Calculated properties

PET-OMat-S (machine-learned potential) run on Hf1 N2 Nb1 (P-6m2, no. 187), +1% (0001) biaxial strain finished: average volume per atom = 11.4 Å³ per atom
PBEsol run on Ga1 In5 Sb6 (Pm, no. 6), uniaxially strained by +1.2% along [010] finished: average volume per atom = 33.8 Å³ per atom
GW (G₀W₀@PBE) run on Hf1 O6 Pb2 Ti1 (Fm-3m, no. 225), +0.75% (001) biaxial strain finished: computed lowest direct band-gap energy E_dir = 2.714 eV
PBEsol+D3 run on Ga4 S3 Se1 (P3m1, no. 156), +1.5% (0001) biaxial strain finished: orientationally averaged effective hole mass (harmonic average) = 0.279 mₑ, E(ε) − E(0) = 3.612 meV/atom, average in-plane stress (σ_xx + σ_yy)/2 (tensile > 0) = 1.899 GPa
PBE run on Ga2AlSb3 (Imm2), +2% uniaxial strain along [100] (remark: doubtful: the gap is so narrow that the bands may be crossed or inverted) finished: computed lowest direct band-gap energy E_dir = 0.096 eV
GW (G₀W₀@PBE) run on Mo2 Se1 Te3 (P3m1, no. 156), +1% (0001) biaxial strain, out-of-plane dimension fixed finished: computed band gap = 0.87 eV
MACE-MPA-0 (machine-learned potential) run on Sr2MgWO6 (P4/mbm) finished: average volume per atom = 13.1 Å³ per atom
LDA run on InGaTe2 (I4/mcm), at 4 GPa, started as P4/ncc finished: ΔH relative to I222 = -51.86 meV/atom
LDA run on Ni (Fm-3m, no. 225), FM state finished: magnetization M = 0.63 μ_B/atom; vs measured: Ni (Fm-3m): saturation moment per atom 0.604 μB (extrapolated to 0 K)
rSCAN run on rhombohedral BiFeO3, uniaxially strained by +1% along [0001] (remark: not the ground state) finished: average volume per atom = 12.7 Å³ per atom; vs measured: unstrained BiFeO3 (R3c): volume 12.40 Å³/atom (10 K, diffraction)
r²SCAN run on Hf2 Lu1 Zr1 (Pmm2, no. 25) finished: K_0 = 89 GPa
PBE run on As2 Ga1 In3 P2 (Cm, no. 8), -0.8% (010) biaxial strain (remark: doubtful: the gap is so narrow that the bands may be crossed or inverted) finished: computed band gap = 0.06 eV
r²SCAN run on SnSiO4 (Cmmm), at 6 GPa finished: conduction-band effective mass = 0.31 mₑ
r²SCAN run on Al1 Co1 Ru1 Ta1 (P4mm, no. 99) finished: C13 = 137.6 GPa, C33 = 408.4 GPa, C44 = 92.39 GPa, isotropic Poisson ratio (VRH) = 0.303, polycrystalline longitudinal sound velocity = 5.702 km s⁻¹, polycrystalline shear wave velocity = 3.032 km s⁻¹
PBEsol run on NbNi9Ga2 (P4/mmm), -1% biaxial strain in the (001) plane finished: ε_zz (z normal to the (001) plane) = 1.245 %
PBEsol run on Ge2 Hf1 O8 Ti1 (Pm, no. 6), uniaxially strained by +0.8% along [010] finished: maximum first-shell bond length around oxygen = 2.388 angstrom
PBEsol run on Ag1 Cu1 (Pm-3m, no. 221) (remark: without LO-TO splitting) finished: ω_max(Γ) = 202 1/cm
LDA run on PbSrZr2O6 (Fm-3m) finished: lowest ω_opt(Γ) (< 0 if imaginary) = -194.1 1/cm, mean electronic dielectric constant ε_∞ = 5.783, mean long-wavelength refractive index = 2.405, extraordinary minus ordinary refractive index = 0.000
PBE+D3(BJ) run on delafossite CuInO2 (R-3m) finished: average volume per atom = 13.9 Å³ per atom; vs measured: volume 13.60 Å³/atom (diffraction)
PBE+U run on Cs1 F7 Hf1 Mn1 (Cmcm, no. 63) finished: a-axis length = 6.713 angstrom, lattice parameter b = 11.46 angstrom, lattice parameter c = 8.456 angstrom
r²SCAN run on wurtzite AlN (P63mc), +3% biaxial strain in the (0001) plane (remark: without LO-TO splitting) finished: ω_max(Γ) = 719 1/cm; vs measured: AlN (F-43m): highest zone-centre phonon 646 cm⁻¹ (film, infrared spectroscopic ellipsometry)
PBEsol run on Cs2TeI6 (Fm-3m), +2% uniaxial strain along [111], other dimensions held finished: mean electronic dielectric constant ε_∞ = 5.718, mean long-wavelength refractive index = 2.391
PET-OMAD-S (machine-learned potential) run on In5NP2As2 (R3m) (remark: without LO-TO splitting) finished: ω_max(Γ) = 499 1/cm
MACE-MPA-0 (machine-learned potential) run on Ge1 P4 Si1 Zn2 (Pc, no. 7) (remark: without LO-TO splitting) finished: ω_max(Γ) = 422 1/cm
PBEsol run on Cl1 O1 Ti1, two-dimensional crystal, lattice fixed to that of VOCl finished: ⟨d_NN⟩ = 2.087 angstrom, height difference Δz between the highest and lowest atoms = 4.933 angstrom, ⟨d⟩ from the Ti site to its 4 NNs = 2.014 angstrom
PBE0@PBE run on CdZn3O4 (P-4m2) finished: computed lowest direct band-gap energy E_dir = 2.541 eV; vs measured: CdZn3O4 (alloy, P63mc): band gap 2.46 eV (film, near-band-edge luminescence)
PBE+D3(BJ) run on 2H-WSSe (P63mc), +2% biaxial strain in the (0001) plane, other dimensions held finished: ε(0) = 12.7
PBE run on pyrite-type RuTe2, +3% (001) biaxial strain, out-of-plane dimension fixed finished: lowest ω_opt(Γ) (< 0 if imaginary) = 92.27 1/cm
PBE run on O3 Sc2 (R-3c, no. 167), lattice fixed to that of In2O3 finished: computed band gap = 3.87 eV; vs measured: unstrained O3 Sc2 (Ia-3): optical gap 5.65 eV (polycrystal, Tauc analysis of the UV absorption edge)
HSE06@PBE run on B1 CsCl finished: computed band gap = 6.27 eV; vs measured: CsCl (CsCl type, Pm-3m): band gap 8.3 eV (mostly low-temperature values)
LDA run on N1 Sn1 (Fm-3m, no. 225) finished: density of states within about 0.2 eV of the Fermi energy = 0.452 states/eV per atom, mean magnitude of the group velocity on the Fermi surface = 8.136 10⁵ m/s
PBEsol+D3 run on As1 Bi2 Sb3 Se4 Te5, two-dimensional crystal, uniaxial strain ε_xx = +2.4%, x ∥ shortest lattice vector finished: computed band gap = 0.47 eV